Calculated properties

At the PET-OMat-S (machine-learned potential) level, ordered HfSnTe1.5S2.5 (P1) (remark: doubtful: it includes the strain energy of another functional's geometry) shows a ΔHf of -0.74 eV/atom.

At the hybrid DFT (HSE06) level, BaCaF4 (I41/amd) shows a density of 4.210 g/cm3, an avg. NN distance rNN of 2.472 angstrom, an a-axis length of 5.894 angstrom, a lattice parameter c of 11.51 angstrom and a mean distance d_avg of the 8 nearest atoms from the Ba site of 2.631 angstrom.

At the DFT (LDA) level, AlCeLaO6Ti (R3) (remark: doubtful: it includes the strain energy of another functional's geometry) shows a ΔHf of -3.61 eV/atom.

According to MACE-MPA-0 (machine-learned potential), Al4Co5Ge (P4/mmm) has a volume per atom of 11.6 Å^3/atom.

According to DFT (PBEsol), PdSn3Sr (Fmm2) has a volume per atom of 25.7 Å^3/atom. When PdSn3Sr (I4mm) is measured, the volume is 25.77 Å³/atom (diffraction).

According to PET-MAD-S 1.6 (machine-learned potential), TiSi2-type titanium digermanide (-0.5% biaxial strain parallel to (001)) has a strain energy of 0.355 meV atom⁻¹ and a half-trace of the in-plane stress tensor (compression negative) of -0.696 GPa.

According to DFT (PBEsol), GaNaSTe (Cc) (remark: without LO-TO splitting) has an ω_max(Γ) of 353 cm-1.

At the DFT (PBEsol) level, Co3Ir (P-6m2) (remark: doubtful: two programs disagree under PBEsol) shows a net magnetic moment μ of 1.23 Bohr magnetons per atom.

At the DFT (PBEsol) level, NbV3O10 (P1) shows a static k value of 17.8.

According to HISS+SOC, BaNb2O6 (C2/m) has a volume per atom of 15.5 Å^3/atom. Experimentally, BaNb2O6 (P21/c) has a volume of 13.86 Å³/atom (diffraction).

At the SevenNet-0 (machine-learned potential) level, Ge2Si2Ti3V (Pm) (remark: without LO-TO splitting) shows an ω_max(Γ) of 346 cm-1.

According to DFT (r2SCAN), ordered Sr0.5Ca0.5Al2O4 (Pm) (remark: doubtful) has a mh* (harmonic average over directions) of 1.056 m0.

According to DFT (PBEsol), AlFeLa2O6 (I4/m) (+1.5% biaxial strain parallel to (001)) (remark: not the ground state) has a volume per atom of 11.6 Å^3/atom.

According to DFT (PBEsol), Heusler Co2MnSb (Fm-3m) (pressure: 1.5 GPa) (remark: without LO-TO splitting) has an ω_max(Γ) of 244 cm-1.

According to DFT (PBEsol), ferroelectric LiTaO3 (R3c) (+3% uniaxial strain along [0001]) (remark: without LO-TO splitting) has an ω_max(Γ) of 891 cm-1.

At the DFT (r2SCAN) level, ordered K0.5Rb0.5MgAs (P4mm) (remark: without LO-TO splitting) shows an ω_max(Γ) of 298 cm-1.